First-principles data

Compound & Space group & Case & Method & Remark & Result & experimental value \\
\hline
CaBe2N2 & I4/mcm & - & DFT-r2SCAN & - & length of lattice vector a 5.534 Å; c 6.843 Å & a = 5.561, c = 6.88 Å (diffraction) \\
Ba3TiSn2O9 & P-3m1 & Ga substituting for Sn, 1 in 4 & DFT-r2SCAN & - & length of lattice vector a 5.756 Å; c 7.056 Å; average nearest-neighbor distance at the 6-coordinate dopant site 2.029 Å; ΔV$_{atom}$/V$_{atom}$ -1.325 % & - \\
tetragonal I$_3$Li$_2$Tl & P$\bar{4}$m2, No. 115 & - & DFT-r2SCAN & - & length of lattice vector a 4.366 Å; c 10.91 Å & - \\
triclinic Al$_2$Ga$_6$P$_7$Sb & P1, No. 1 & - & DFT-r2SCAN & - & length of lattice vector a 3.919 Å; length of lattice vector b 8.759 Å; c 10.38 Å & - \\
monoclinic Al$_4$AsGa$_4$P$_7$ & Cm, No. 8 & P-site C (site 6 of 7), 1/21 substitution & DFT-r2SCAN & - & length of lattice vector a 14.32 Å; length of lattice vector b 3.832 Å; c 13.33 Å; average nearest-neighbor distance at the 4-coordinate dopant site 2.005 Å; ΔV$_{atom}$/V$_{atom}$ -2.217 % & - \\
tetragonal FeGa$_3$ (iron trigallide) & P4$_2$/mnm, No. 136 & Fe-site Li, 1/8 substitution & DFT-r2SCAN & doubtful & length of lattice vector a 6.236 Å; c 6.435 Å; average nearest-neighbor distance at the 9-coordinate dopant site 2.491 Å; ΔV$_{atom}$/V$_{atom}$ 0.723 % & - \\
monoclinic CrLa$_2$O$_6$ & C2/c, No. 15 & O-site F (site 3 of 3), 1/24 substitution & DFT-HSE06 & - & length of lattice vector a 14.33 Å; length of lattice vector b 4.419 Å; c 8.455 Å; average nearest-neighbor distance at the 5-coordinate dopant site 2.585 Å; ΔV$_{atom}$/V$_{atom}$ -0.390 % & - \\
tetragonal Cd$_3$Mg$_2$Se$_2$Te$_3$ & I$\bar{4}$m2, No. 119 & Mg-site Bi, 1/6 substitution & DFT-r2SCAN & - & length of lattice vector a 4.505 Å; c 32.21 Å; average nearest-neighbor distance at the 4-coordinate dopant site 3.121 Å; ΔV$_{atom}$/V$_{atom}$ 2.195 % & - \\
Ga2SSeTe & Cm & O substituting for Se, 1 in 6 & DFT-r2SCAN & - & length of lattice vector a 12.65 Å; length of lattice vector b 3.923 Å; c 5.810 Å; average nearest-neighbor distance at the 2-coordinate dopant site 1.791 Å; ΔV$_{atom}$/V$_{atom}$ -1.271 % & - \\
cubic YMnCo$_{4}$ & F$\bar{4}$3m & Re$_\text{Mn}$ center, 1 out of 4 & DFT-r2SCAN & - & length of lattice vector a 6.939 Å; average nearest-neighbor distance at the 16-coordinate dopant site 2.892 Å; ΔV$_{atom}$/V$_{atom}$ -0.060 % & - \\
rhombohedral Al$_8$Hf$_3$Ti & R3m, No. 160 & Ti-site Zr, 1/4 substitution & DFT-r2SCAN & - & length of lattice vector a 5.236 Å; c 25.65 Å; average nearest-neighbor distance at the 16-coordinate dopant site 3.115 Å; ΔV$_{atom}$/V$_{atom}$ 0.635 % & - \\
ScIn2CrO6 & R3 & Sn substituting for In (site 2 of 2), 1 in 8 & DFT-r2SCAN & - & length of lattice vector a 5.348 Å; c 14.13 Å; average nearest-neighbor distance at the 6-coordinate dopant site 2.243 Å; ΔV$_{atom}$/V$_{atom}$ 0.386 % & - \\
CaSnO3 & R-3 & Ga substituting for Sn, 1 in 8 & DFT-r2SCAN & - & length of lattice vector a 5.477 Å; c 15.28 Å; average nearest-neighbor distance at the 6-coordinate dopant site 2.028 Å; ΔV$_{atom}$/V$_{atom}$ -1.048 % & - \\
IrTe6I3 & R-3c & Ru substituting for Ir, 1 in 4 & r²SCAN+rVV10 & - & length of lattice vector a 15.45 Å; c 10.02 Å; average nearest-neighbor distance at the 6-coordinate dopant site 2.666 Å; ΔV$_{atom}$/V$_{atom}$ -0.499 % & - \\
CdI2-type tin(IV) selenide & - & Sn-site Ti, 1/9 substitution & r²SCAN+rVV10 & - & length of lattice vector a 3.809 Å; c 6.227 Å; average nearest-neighbor distance at the 6-coordinate dopant site 2.609 Å; ΔV$_{atom}$/V$_{atom}$ -1.127 % & - \\
monoclinic Ge$_2$NiPd & P2$_1$/m, No. 11 & - & DFT-r2SCAN & - & length of lattice vector a 5.544 Å; length of lattice vector b 3.517 Å; c 6.051 Å; β (conventional cell) 90.22 ° & - \\
monoclinic In$_3$La$_3$Zn$_8$ & C2/m, No. 12 & In-site Ga (8-fold site), 1/6 substitution & DFT-r2SCAN & - & length of lattice vector a 14.25 Å; length of lattice vector b 9.698 Å; c 4.489 Å; average nearest-neighbor distance at the 2-coordinate dopant site 2.546 Å; ΔV$_{atom}$/V$_{atom}$ -1.229 % & - \\
cubic Ca$_6$O$_8$Ti & Fm$\bar{3}$m, No. 225 & O-site N (5-fold site), 6.25% N-doped & DFT-HSE06 & doubtful: the cells may be in different spin or electronic states, so their differences needn't come from the stated change & length of lattice vector a 9.460 Å; mean distance between the dopant and the closest atom 2.061 Å; ΔV$_{atom}$/V$_{atom}$ 0.804 % & - \\
ZrCu4Al & F-43m & - & DFT-r2SCAN & - & length of lattice vector a 6.914 Å & - \\
tetragonal Al$_2$Cu$_2$PtRhTi$_2$ & P$\bar{4}$m2, No. 115 & - & DFT-r2SCAN & - & length of lattice vector a 4.291 Å; c 6.104 Å; crystallographic density D$_x$ 8.494 g/cm³; average nearest-neighbor distance 2.625 Å; mean interatomic distance between copper and its 8 nearest neighbouring atoms 2.633 Å & - \\
orthorhombic Br$_9$Nb$_2$S$_4$Tl$_5$ & Immm, No. 71 & - & DFT-HSE06 & - & length of lattice vector a 7.384 Å; length of lattice vector b 10.33 Å; c 16.21 Å & - \\
trigonal Pt$_5$SSe$_9$ & P3m1, No. 156 & - & r²SCAN+D3(BJ) & - & length of lattice vector a 3.710 Å; c 26.13 Å & - \\
Nb4O5 & P42/nmc & Fe substituting for Nb, 1 in 16 & DFT-r2SCAN & - & length of lattice vector a 6.631 Å; c 4.834 Å; average nearest-neighbor distance at the 5-coordinate dopant site 2.188 Å; ΔV$_{atom}$/V$_{atom}$ -0.427 % & - \\
trigonal Hf$_2$SeTe$_3$ & P$\bar{3}$m1, No. 164 & Se-site Br, 1/6 substitution & r²SCAN+D3(BJ) & - & length of lattice vector a 7.824 Å; c 6.714 Å; average nearest-neighbor distance at the 3-coordinate dopant site 2.868 Å; ΔV$_{atom}$/V$_{atom}$ 0.545 % & - \\
monoclinic As$_2$GaIn$_6$P$_5$ & Cm, No. 8 & As-site Sb (site 1 of 2), 1/6 substitution & DFT-r2SCAN & - & length of lattice vector a 7.250 Å; length of lattice vector b 4.186 Å; c 24.12 Å; average nearest-neighbor distance at the 4-coordinate dopant site 2.747 Å; ΔV$_{atom}$/V$_{atom}$ 1.095 % & - \\
kononovite (FMgNaO$_4$S) & - & - & DFT-r2SCAN & - & length of lattice vector a 6.604 Å; length of lattice vector b 8.544 Å; c 7.026 Å & - \\
Cr3CN & Cmcm & - & DFT-r2SCAN & - & length of lattice vector a 2.770 Å; length of lattice vector b 9.177 Å; c 6.830 Å & - \\
monoclinic AsS$_2$Sc$_4$Si & P2/m, No. 10 & - & DFT-r2SCAN & - & length of lattice vector a 6.562 Å; length of lattice vector b 3.774 Å; c 6.581 Å & - \\
Sc6Ge2PS3 & P-1 & Se substituting for S (site 1 of 2), 1 in 9 & DFT-r2SCAN & - & length of lattice vector a 3.777 Å; length of lattice vector b 7.602 Å; c 8.489 Å; average nearest-neighbor distance at the 6-coordinate dopant site 2.751 Å; ΔV$_{atom}$/V$_{atom}$ 0.768 % & - \\
low-pressure magnesium boron nitride & - & Mg-site W (3-fold site), 1/24 substitution & DFT-r2SCAN & - & length of lattice vector a 3.567 Å; c 15.66 Å; average nearest-neighbor distance at the 3-coordinate dopant site 2.041 Å; ΔV$_{atom}$/V$_{atom}$ -0.349 % & - \\
pseudobrookite magnesium dititanate & - & Ti-site In, 1/12 substitution & DFT-r2SCAN & - & length of lattice vector a 3.767 Å; length of lattice vector b 9.810 Å; c 10.01 Å; average nearest-neighbor distance at the 6-coordinate dopant site 2.126 Å; ΔV$_{atom}$/V$_{atom}$ 1.807 % & - \\
trigonal Ag$_8$AuIn$_3$ & P3m1, No. 156 & - & DFT-r2SCAN & - & length of lattice vector a 3.046 Å; c 28.14 Å & - \\